Simulation summary

In the lab, Fe3O4 (Fd-3m) shows a volume of 10.53 Å³/atom (10 K, diffraction). HSE06 predicts that iron oxide (Fe₃O₄) in R-3, rhombohedral has a cell volume per atom of 13.8 Å³/atom.
r2SCAN predicts that cadmium iridium oxide (Cd₃IrO₆) in R-3, rhombohedral has a cell volume per atom of 12.9 Å³/atom.
r2SCAN+rVV10 gives In7GaP8 in F-43m a cell volume per atom of 24.8 Å³/atom.
r2SCAN+U gives platinum titanium oxide (PtTiO₄) in P-31m, trigonal (ISPIN = 1) a cell volume per atom of 10.5 Å³/atom.
r2SCAN predicts that In2WN4 in I-4 has a cell volume per atom of 16.5 Å³/atom.
r2SCAN gives aluminum germanide (Al₄Ge₃) in P-4m2, tetragonal a cell volume per atom of 19.2 Å³/atom.
r2SCAN gives W2Co3Si in P63/mmc a cell volume per atom of 11.8 Å³/atom.
r2SCAN+rVV10 predicts that SmBiMoO5 in C2/m has a cell volume per atom of 14.1 Å³/atom.
r2SCAN+rVV10 predicts that TiO₂(CO₂) in R-3m, rhombohedral has a cell volume per atom of 13.3 Å³/atom.
r2SCAN predicts that nickel copper silicide (NiCuSi₂) in Pmmn, orthorhombic has a cell volume per atom of 12.6 Å³/atom.
r2SCAN+U predicts that CaMg7V6O14 in R-3 has a cell volume per atom of 9.9 Å³/atom.
r2SCAN predicts that Mn6Ru2C in I4/mmm has a cell volume per atom of 13.1 Å³/atom.